Calculated properties

Within DFT (PBEsol), Ba2Mg3Ag (space group R-3m) is found to have an average volume per atom of 30.1 Å^3/atom. CaSn2O5 (space group C2/c) was studied in rigid-ion Morse (force field), where its average volume per atom equals 14.2 Å^3/atom. Within DFT (PBEsol), LaYSeS (space group Cm) is found to have an average volume per atom of 23.7 Å^3/atom. Ni2CuAl5 (space group Pm) was studied in r2SCAN meta-GGA, where its average volume per atom equals 13.2 Å^3/atom. GaBrI2 (space group P-1) (at 8 GPa) was studied in r2SCAN+D3(BJ), where its average volume per atom equals 27.9 Å^3/atom. ZrV3CN3 (space group Amm2) was studied in r2SCAN meta-GGA, where its average volume per atom equals 9.7 Å^3/atom. Within TM, NiIn2 (space group I4/mcm) is found to have an average volume per atom of 17.9 Å^3/atom. Within PET-OMat-S (machine-learned potential), TiSi3C4 (space group Amm2) is found to have an average volume per atom of 11.2 Å^3/atom. ZnSn2 (space group Fm-3m) was studied in DFT (PBEsol), where its average volume per atom equals 24.4 Å^3/atom. CdHgSSe (space group P3m1) was studied in HSE06 hybrid DFT, where its average volume per atom equals 27.5 Å^3/atom. Within r2SCAN+rVV10, YNi2Zn3 (space group P6/mmm) is found to have an average volume per atom of 14.9 Å^3/atom. Within r2SCAN meta-GGA, LaAg2Al3 (space group P6/mmm) is found to have an average volume per atom of 19.8 Å^3/atom. Within r2SCAN meta-GGA, SnZrI6 (space group R-3) is found to have an average volume per atom of 41.1 Å^3/atom. Within PET-OMAD-S (machine-learned potential), ZrSi2C3 (space group Imm2) (+3% uniaxial strain along [010]) is found to have an average volume per atom of 12.1 Å^3/atom. Within r2SCAN+D3(BJ), HfSe2 (space group R-3m) (at 2 GPa) is found to have an average volume per atom of 24.3 Å^3/atom. In3Ga2P3As2 (space group Imm2) (+2% biaxial strain in the (001) plane) was studied in MACE-MPA-0+D3(BJ) (machine-learned potential), where its average volume per atom equals 25.0 Å^3/atom. Pt3Hg2 (space group P-3m1) was studied in HSE06 hybrid DFT, where its average volume per atom equals 17.1 Å^3/atom. Within SevenNet-l3i5+D3(BJ) (machine-learned potential), Mg6S2Te3Se (space group P1) is found to have an average volume per atom of 27.6 Å^3/atom. Within MACE-MPA-0+D3(BJ) (machine-learned potential), potassium aluminate (space group Pna2_1) is found to have an average volume per atom of 14.7 Å^3/atom. As measured, KAlO2 (Pbca) has a volume of 14.35 Å³/atom (300 K, diffraction). Within r2SCAN meta-GGA, ordered In0.25Ga0.75As (space group Pm) is found to have an average volume per atom of 24.1 Å^3/atom. Within optB88-vdW, double perovskite Ba2CdWO6 (space group Fm-3m) is found to have an average volume per atom of 15.0 Å^3/atom. Within r2SCAN+SOC, hafnium digermanide (space group Cmcm) is found to have an average volume per atom of 17.8 Å^3/atom. Experimentally, HfGe2 (Cmcm) has a volume of 18.03 Å³/atom (diffraction). Ti2Zn2NiCuAl2 (space group P-4m2) was studied in HSE06 hybrid DFT, where its average volume per atom equals 13.9 Å^3/atom. AuAlSe2 (space group I-42d) was studied in SevenNet-l3i5 (machine-learned potential), where its average volume per atom equals 25.3 Å^3/atom. Within r2SCAN meta-GGA, InAlSe2 (space group Cm) is found to have an average volume per atom of 27.7 Å^3/atom. Within MACE-MPA-0 (machine-learned potential), AlB3As4 (space group R3m) is found to have an average volume per atom of 15.8 Å^3/atom. Within r2SCAN+SOC, TaV4W (space group F-43m) is found to have an average volume per atom of 14.5 Å^3/atom. Within r2SCAN meta-GGA, KTlH2Cl4 (space group I422) is found to have an average volume per atom of 24.1 Å^3/atom. CaMgZnAl (space group F-43m) (at 1.5 GPa) was studied in MS-B86bl, where its average volume per atom equals 21.2 Å^3/atom. Cd2Si2P3Bi (space group C2) was studied in MACE-MPA-0 (machine-learned potential), where its average volume per atom equals 24.4 Å^3/atom. Ta5Pt (space group P2/m) was studied in EAM (force field), where its average volume per atom equals 17.9 Å^3/atom. Within MACE-MPA-0 (machine-learned potential), Ca2MgSnN (space group P4/mmm) is found to have an average volume per atom of 21.6 Å^3/atom.